DFT results

With PBEsol, we obtain for ordered EuS₀.₂₅Se₀.₅Te₀.₂₅ (Cmmm) an a-axis length of 8.526 Å, a cell length b of 12.03 Å, a lattice parameter c of 4.243 Å, a crystal density of 7.063 g/cm3 and a mean nearest-neighbour (NN) spacing of 2.952 Å.
Calculations on ZnGeO₃ (Amm2) with HSE06 yield an a-axis length of 3.011 Å, a cell length b of 5.577 Å, a lattice parameter c of 8.565 Å, a crystal density of 4.294 g/cm3 and a mean nearest-neighbour (NN) spacing of 1.795 Å.
Calculations on Sn2GeSi (C2/m) with r2SCAN yield an a-axis length of 14.06 Å, a cell length b of 4.264 Å, a lattice parameter c of 7.490 Å, a crystal density of 5.077 g/cm3, a mean nearest-neighbour (NN) spacing of 2.526 Å and a β angle of the conventional unit cell of 99.81 °.
Calculations on TaVPt₂Al₂ (P-4m2) with r2SCAN yield an a-axis length of 4.209 Å, a lattice parameter c of 5.944 Å, a crystal density of 10.66 g/cm3 and a mean nearest-neighbour (NN) spacing of 2.570 Å.
With r2SCAN, we obtain for CsRbOsO₂F₄ (Cm) ((001) in-plane biaxial strain of +1.5%) an a-axis length of 10.58 Å, a cell length b of 6.349 Å, a lattice parameter c of 4.827 Å, a crystal density of 5.291 g/cm3, a mean nearest-neighbour (NN) spacing of 2.143 Å and a maximum first-shell Cs–neighbour separation r_max of 3.350 Å.
Calculations on Ge3N4 (P31c) (-1.2% uniaxial strain along [11-20]) with r2SCAN yield an a-axis length of 8.214 Å, a lattice parameter c of 5.955 Å, a crystal density of 5.271 g/cm3, a mean nearest-neighbour (NN) spacing of 1.829 Å, a minimum first-shell coordination distance d_min of Ge of 1.821 Å and a maximum first-shell Ge–neighbour separation r_max of 1.848 Å. When unstrained Ge3N4 (α, P31c) is measured, a = 8.196, c = 5.93 Å and the density is 5.25 g/cm³.
Calculations on HfNiP (P6₃/mmc) with r2SCAN yield an a-axis length of 3.704 Å, a lattice parameter c of 7.242 Å, a crystal density of 10.35 g/cm3 and a mean nearest-neighbour (NN) spacing of 2.359 Å.
With r2SCAN, we obtain for ordered Mg₀.₅Zn₀.₅SnSb₂ (I-4) (4.5 GPa) an a-axis length of 6.239 Å, a lattice parameter c of 12.52 Å, a crystal density of 5.550 g/cm3, a mean nearest-neighbour (NN) spacing of 2.642 Å and a mean distance d_avg of the 4 nearest atoms from the Mg site of 2.712 Å.
With r2SCAN, we obtain for rock salt ZnO an a-axis length of 4.278 Å, a crystal density of 6.902 g/cm3, a mean nearest-neighbour (NN) spacing of 2.139 Å, a minimum first-shell coordination distance d_min of Zn of 2.139 Å and a maximum first-shell Zn–neighbour separation r_max of 2.139 Å. In experiments on ZnO (Fm-3m), a = 4.275 Å (rocksalt, powder, 298 K, quenched to 1 bar, X-ray diffraction) and the density is 6.91 g/cm³ (rock salt).
Calculations on MgNiO₂ (I4₁/amd) ((001) in-plane biaxial strain of +1%) with HSE06 (remark: not the ground state) yield an a-axis length of 4.237 Å, a lattice parameter c of 8.315 Å, a crystal density of 5.118 g/cm3, a mean nearest-neighbour (NN) spacing of 2.077 Å, a minimum first-shell coordination distance d_min of Ni of 2.082 Å and a maximum first-shell Ni–neighbour separation r_max of 2.118 Å.
With r2SCAN, we obtain for In7N3Sb4 (R3) (at 2 GPa) an a-axis length of 10.76 Å, a lattice parameter c of 10.04 Å, a crystal density of 6.590 g/cm3, a mean nearest-neighbour (NN) spacing of 2.396 Å, a minimum first-shell coordination distance d_min of Sb of 2.751 Å and a maximum first-shell Sb–neighbour separation r_max of 2.842 Å.
Calculations on FePd (Fddd) with r2SCAN yield an a-axis length of 5.320 Å, a cell length b of 5.317 Å, a lattice parameter c of 7.781 Å, a crystal density of 9.793 g/cm3, a mean nearest-neighbour (NN) spacing of 2.659 Å and an average distance d_avg from Pd to the 12 nearest atoms of 2.690 Å.
Calculations on In2Ga2NAs3 (Cm) with r2SCAN yield an a-axis length of 12.90 Å, a cell length b of 3.976 Å, a lattice parameter c of 6.932 Å, a crystal density of 5.759 g/cm3, a mean nearest-neighbour (NN) spacing of 2.268 Å and a β angle of the conventional unit cell of 99.67 °.
Calculations on Ca₂CdIBr₅ (Cm) (ε_[010] = +1.2%, uniaxial) with r2SCAN+D3(BJ) yield an a-axis length of 14.53 Å, a cell length b of 4.235 Å, a lattice parameter c of 9.866 Å, a crystal density of 4.042 g/cm3, a mean nearest-neighbour (NN) spacing of 2.868 Å and a minimum first-shell coordination distance d_min of Cd of 2.832 Å.
Calculations on InAl₂N₃ (P3m1) (ε_[0001] = -1%, uniaxial) with r2SCAN yield an a-axis length of 3.234 Å, a lattice parameter c of 7.944 Å, a crystal density of 4.866 g/cm3, a mean nearest-neighbour (NN) spacing of 1.911 Å, a minimum first-shell coordination distance d_min of N of 1.844 Å and a maximum first-shell N–neighbour separation r_max of 2.166 Å.
With HSE06, we obtain for ordered Mg₀.₄Cd₀.₆S₀.₈Se₀.₂ (R3m) ((10-10) in-plane biaxial strain of -0.75%) an a-axis length of 4.152 Å, a lattice parameter c of 50.33 Å, a crystal density of 3.963 g/cm3, a mean nearest-neighbour (NN) spacing of 2.505 Å, a minimum first-shell coordination distance d_min of S of 2.441 Å and a maximum first-shell S–neighbour separation r_max of 2.545 Å.
Calculations on SrI2 (P-62m) with r2SCAN yield an a-axis length of 8.908 Å, a lattice parameter c of 5.055 Å, a crystal density of 4.896 g/cm3, a mean nearest-neighbour (NN) spacing of 3.450 Å and an average distance d_avg from Sr to the 9 nearest atoms of 3.552 Å. Measurements on SrI2 (Pbca) find a density of 4.55 g/cm³.
Calculations on HfSn₂SiO₈ (I-4m2) with PBEsol yield an a-axis length of 6.721 Å, a lattice parameter c of 6.355 Å, a crystal density of 6.617 g/cm3 and a mean nearest-neighbour (NN) spacing of 1.842 Å.
With r2SCAN, we obtain for Cu₄Ni₂Sn₃Sb₃ (R32) an a-axis length of 7.076 Å, a lattice parameter c of 15.10 Å, a crystal density of 8.314 g/cm3, a mean nearest-neighbour (NN) spacing of 2.560 Å, a minimum first-shell coordination distance d_min of Sn of 2.653 Å and a maximum first-shell Sn–neighbour separation r_max of 2.715 Å.
With r2SCAN, we obtain for GaAlN2 (Pmn21) an a-axis length of 3.144 Å, a cell length b of 5.445 Å, a lattice parameter c of 5.088 Å, a crystal density of 4.756 g/cm3 and a mean nearest-neighbour (NN) spacing of 1.899 Å.
With r2SCAN+D3(BJ), we obtain for ZrP₂O₆F₂ (P-3m1) an a-axis length of 5.460 Å, a crystal density of 3.181 g/cm3 and a mean nearest-neighbour (NN) spacing of 1.566 Å.
Calculations on LaRh₂NiB (P4/mmm) with r2SCAN yield an a-axis length of 4.263 Å, a lattice parameter c of 4.079 Å, a crystal density of 9.277 g/cm3, a mean nearest-neighbour (NN) spacing of 2.258 Å and an average distance d_avg from Ni to the 2 nearest atoms of 2.039 Å.
Calculations on In₂S₃ (Imm2) (ε_[100] = +2%, uniaxial) with r2SCAN yield an a-axis length of 4.046 Å, a cell length b of 12.11 Å, a lattice parameter c of 5.497 Å, a crystal density of 4.016 g/cm3, a mean nearest-neighbour (NN) spacing of 2.442 Å and a minimum first-shell coordination distance d_min of S of 2.396 Å. In the lab, unstrained In2S3 (β, I41/amd) shows a density of 4.63 g/cm³ (300 K).
Calculations on H₂SeCl (P1) with rVV10 (remark: doubtful) yield an a-axis length of 3.991 Å and a cell length b of 6.125 Å.
With r2SCAN, we obtain for wurtzite AlAs (P63mc) (-2.4% uniaxial strain along [0001]) an a-axis length of 4.023 Å, a lattice parameter c of 6.429 Å, a crystal density of 3.756 g/cm3, a mean nearest-neighbour (NN) spacing of 2.435 Å, a minimum first-shell coordination distance d_min of As of 2.435 Å and a maximum first-shell As–neighbour separation r_max of 2.450 Å. In experiments on unstrained AlAs (F-43m), the density is 3.73 g/cm³ (300 K).
With r2SCAN, we obtain for C15 TaV₂ an a-axis length of 7.101 Å, a crystal density of 10.49 g/cm3, a mean nearest-neighbour (NN) spacing of 2.655 Å and an average distance d_avg from V to the 6 nearest atoms of 2.510 Å. When it is measured, a = 7.16 Å (diffraction).
With r2SCAN, we obtain for eta-AuSn₄ (Ccce) (ε_[100] = -0.8%, uniaxial) an a-axis length of 6.438 Å, a cell length b of 12.08 Å, a lattice parameter c of 6.539 Å, a crystal density of 8.773 g/cm3, a mean nearest-neighbour (NN) spacing of 2.884 Å and a minimum first-shell coordination distance d_min of Sn of 2.884 Å. Measurements on AuSn4 (Ccce) find a = 6.516 Å (298 K, Bond X-ray diffractometry, on the paper's own axes). Measurements on unstrained AuSn4 (η, PtSn4 type, Aea2) find a density of 9.2 g/cm³.
Calculations on WPt₈ (I4/mmm) with r2SCAN yield an a-axis length of 8.383 Å, a lattice parameter c of 3.913 Å, a crystal density of 21.07 g/cm3 and a mean nearest-neighbour (NN) spacing of 2.725 Å.
Calculations on MoRh₂Si (P4/mmm) with r2SCAN yield an a-axis length of 2.777 Å, a lattice parameter c of 7.022 Å, a crystal density of 10.11 g/cm3, a mean nearest-neighbour (NN) spacing of 2.529 Å and an average distance d_avg from Rh to the 13 nearest atoms of 2.705 Å.
Calculations on rhombohedral Bi (ε_[1-100] = +3%, uniaxial) with r2SCAN yield an a-axis length of 4.629 Å, a lattice parameter c of 12.16 Å, a crystal density of 9.433 g/cm3, a mean nearest-neighbour (NN) spacing of 3.052 Å, a minimum first-shell coordination distance d_min of Bi of 3.052 Å and a maximum first-shell Bi–neighbour separation r_max of 3.697 Å. As measured, unstrained Bi (R-3m) has a density of 9.747 g/cm³ (at STP). As measured, unstrained Bi (rhombohedral, R-3m) has a = 4.546, c = 11.862 Å (298 K).
With r2SCAN+D3(BJ), we obtain for ordered In₀.₃₇₅Ga₀.₆₂₅Se₀.₆₂₅S₀.₃₇₅ (P3m1) ((0001) in-plane biaxial strain of +0.75%) an a-axis length of 3.820 Å, a lattice parameter c of 32.20 Å, a crystal density of 4.833 g/cm3, a mean nearest-neighbour (NN) spacing of 2.482 Å, a minimum first-shell coordination distance d_min of Se of 2.475 Å and a maximum first-shell Se–neighbour separation r_max of 2.597 Å.
With r2SCAN, we obtain for BaScAs (P4/nmm) an a-axis length of 4.349 Å, a lattice parameter c of 10.75 Å, a crystal density of 4.200 g/cm3, a mean nearest-neighbour (NN) spacing of 2.993 Å and an average distance d_avg from As to the 4 nearest atoms of 2.774 Å.